Computed values

compound, space group, case, functional, remark, result, experiment
intermetallic NiPd, R-3m, -, LDA (VWN), -, net moment 0.48 μB/atom, -
3R-InSe, -, -, DFT-HSE06, -, calculated smallest direct gap 1.007 eV, smallest direct gap 1.35 eV (rhombohedral)
NaAsNF, R3m, -, PBE+D3(BJ), -, volume 12.9 Å³/atom, -
intermetallic Ag2CoAl, P4/mmm, at a pressure of 4 GPa, DFT-PBEsol, -, mean Fermi velocity 3.153 10⁵ m/s, -
Cl2 Mo1 P2 Re1, Cm, -, PBE+D3(BJ), -, density of states within about 0.2 eV of the Fermi level 0.474 states/eV per atom, -
NaLaHfPbO6, F-43m, -, DFT-r2SCAN, doubtful, hole mass (harmonic mean over directions) 1.474 m_e, -
tin sulfide SnS, Pnma, uniaxially strained by -1% along [001], GW (G0W0@PBE), -, calculated smallest direct gap 1.066 eV, "unstrained SnS (orthorhombic puckered-layer (Pmcn), Pnma): smallest direct gap 1.28 eV (300 K, polarized reflection/transmission)"
Sc4AlN5, I4/mmm, -, PET-OMAD-S (machine-learned potential), without LO-TO splitting, top optical phonon 769 cm-1, -
Ge1 O6 Sr2 Ti1, Fm-3m, -, MACE-MPA-0 (machine-learned potential), -, shear modulus (Hill average) 111.5 GPa; Young's modulus (Hill average) 273.7 GPa; elastic constant C11 295.6 GPa; elastic constant C12 103.8 GPa; elastic constant C44 123.2 GPa; Poisson's ratio (Hill average) 0.228, -
intermetallic Lu4Ho8Co3Pb2, I4/mmm, -, DFT-PBE, -, energy of formation -0.26 eV/atom, -
zirconium tungsten molybdenum nitride ZrWMo2N4, P2/m, +2% (010) biaxial strain, DFT-PBE, -, volume 10.9 Å³/atom, -
rubidium mercury bismuth fluoride Rb2HgBiF6, Fm-3m, -, optB88-vdW, -, density of states at the Fermi level 0.337 states/eV per atom, -
aluminum nitride AlN, -, uniaxially strained by -3% along [11-20], MEAM (force field), -, "energy relative to the unstrained cell 6.350 meV/atom; uniaxial stress, positive in tension -6.811 GPa", -
BaMnO3, Pm-3m, -, RPBE, -, largest spin moment on one atom 2.494 μB, "BaMnO3 (P63/mmc): ordered moment 1.31 μB (for Mn, 1.7 K, neutron powder diffraction)"
O4 Si1 Sn1, C2221, -1% (001) biaxial strain, DFT-PBEsol, -, volume 15.9 Å³/atom, -
lanthanum ruthenium aluminum oxide La2RuAlO6, P4/mmm, at a pressure of 16 GPa, PET-OMAD-S (machine-learned potential), -, volume 10.7 Å³/atom, -